- AlB3N4 (#44), at 3 GPa: r²SCAN+D3(BJ) d_max from B to its first coordination shell 1.507 Å, relative volume variation -6.824 %
- MnZr6Te2 (#189), +3% biaxial strain in the (10-10) plane: LDA density of electronic states g(E) within roughly 0.2 eV on either side of the Fermi level 0.830 states/eV per atom, spin polarisation in the vicinity of the Fermi level -11.09 %, max. atomic spin moment ms 2.008 μ_B
- h-BN, -1.2% uniaxial strain along [11-20]: rev-vdW-DF2 theoretical Eg (direct) 3.555 eV; vs observed: BN (hexagonal (layered), P63/mmc): smallest direct gap = 6.42 eV (film, 300 K, photocurrent excitation spectroscopy)
- PbHfSr2O6 (#25): LAK (remark: doubtful: it includes the strain energy of another functional's geometry) ΔHf -2.80 eV per atom
- Y3Sc2GaN6 (P3m1), -1.6% biaxial strain in the (11-20) plane: PBEsol lattice parameter a 3.264 Å, unit-cell edge length c 15.62 Å, density 5.804 g/cc, mean distance to the closest neighbouring atom 2.260 Å, shortest N nearest-neighbour distance 2.145 Å, d_max from N to its first coordination shell 2.382 Å
- ZrSiC2 (P63mc): PBE directionally averaged hole effective mass (harmonic mean) 0.214 m₀
- Ta2SrLi2S7 (#139): HSE06 theoretical E_gap 0.00 eV
- SnGe (#194), at 4 GPa: r2SCAN density of electronic states g(E) within roughly 0.2 eV on either side of the Fermi level 0.502 states/eV per atom, H − H(I-4m2) 45.68 meV atom⁻¹